Computed values

Calculations on BeCdZn2S4 in Cm with DFT (PBEsol) yield an incompressibility of 76 GPa.
With DFT (PBEsol), we obtain for LaRh2Si2N in I4/mmm, tetragonal a density of electronic states g(E) within roughly 0.2 eV on either side of the Fermi level of 0.378 states/eV per atom.
With DFT (PBEsol), we obtain for stannite CuMn2InSe4 (-2.25% (001) biaxial strain, out-of-plane dimension fixed) a largest atomic spin magnetic moment of 3.894 μB, a total energy per atom referenced to zero strain of 9.379 meV per atom and a direction-averaged in-plane stress σip (positive for tension) of -2.978 GPa.
Calculations on Fe4Pt5 in I4/mmm, tetragonal with r2SCAN+SOC yield a magnetic moment of 1.64 Bohr magnetons per atom.
When CuO (C2/c) is measured, the volume is 10.13 Å³/atom (diffraction). Calculations on CuO (cupric oxide) in P42/mmc, tetragonal with DFT (PBEsol) yield an atomic volume of 10.7 Å^3/atom.
With DFT (PBEsol), we obtain for In4PAs3 in C2/m a formation energy of -0.05 eV/atom.
With HSE06 hybrid DFT, we obtain for TiNb4CN4 in P3m1, trigonal (remark: doubtful: it includes the strain energy of another functional's geometry) a formation energy of -1.11 eV/atom.
Calculations on SrAu2CuSn in I-4m2, tetragonal with DFT (PBEsol) yield a density of electronic states g(E) within roughly 0.2 eV on either side of the Fermi level of 0.435 states/eV per atom, a direction-averaged ωp of 5.281 eV, an in-plane Drude plasma frequency of 5.605 eV, an ωp ∥ c of 4.563 eV, a bulk resistivity × MFP, directional mean of 13.93 10⁻¹⁶ Ω m² and a product of resistivity and electron mean free path in the ab plane of 12.44 10⁻¹⁶ Ω m².
Calculations on SrNi2Al in R-3m, rhombohedral with PET-OMat-S (machine-learned potential) yield a formation energy of -0.35 eV/atom.
With MACE-MPA-0 (machine-learned potential), we obtain for Ca4Nb2S9 in P63/m a formation energy of -1.44 eV/atom.
With PET-OMat-S+D3(BJ) (machine-learned potential), we obtain for PtSSe in C2/m, monoclinic ((100) biaxial strain, ε = +1.2%) a lowest zone-center optical phonon frequency (negative if imaginary) of 99.61 cm^-1.
Calculations on KMg4Sb3 in R-3m, rhombohedral ((0001) biaxial strain, ε = +1%) with WC yield a computed E_gap of 0.55 eV.
Calculations on SrCa3Ag6Ge2 in R3m, rhombohedral with HSE06 hybrid DFT yield a formation energy of -0.27 eV/atom.
With DFT-LDA, we obtain for TiSiO4 in I-4 (remark: doubtful) an electron effective mass of 3.41 m0.
Calculations on Sr2RuH6 in Fm-3m (+3% biaxial strain in the (001) plane, other dimensions held) with DFT (PBEsol) yield a total (electronic + ionic) dielectric constant of 11.7.
With DFT (PBEsol), we obtain for LaOs2Si2 in I4/mmm, tetragonal (same cell size and shape as TbOs2Si2) a density of electronic states g(E) within roughly 0.4 eV on either side of the Fermi level of 0.520 states/eV per atom and an ω_max(Γ) of the simulation cell of 435.9 cm^-1.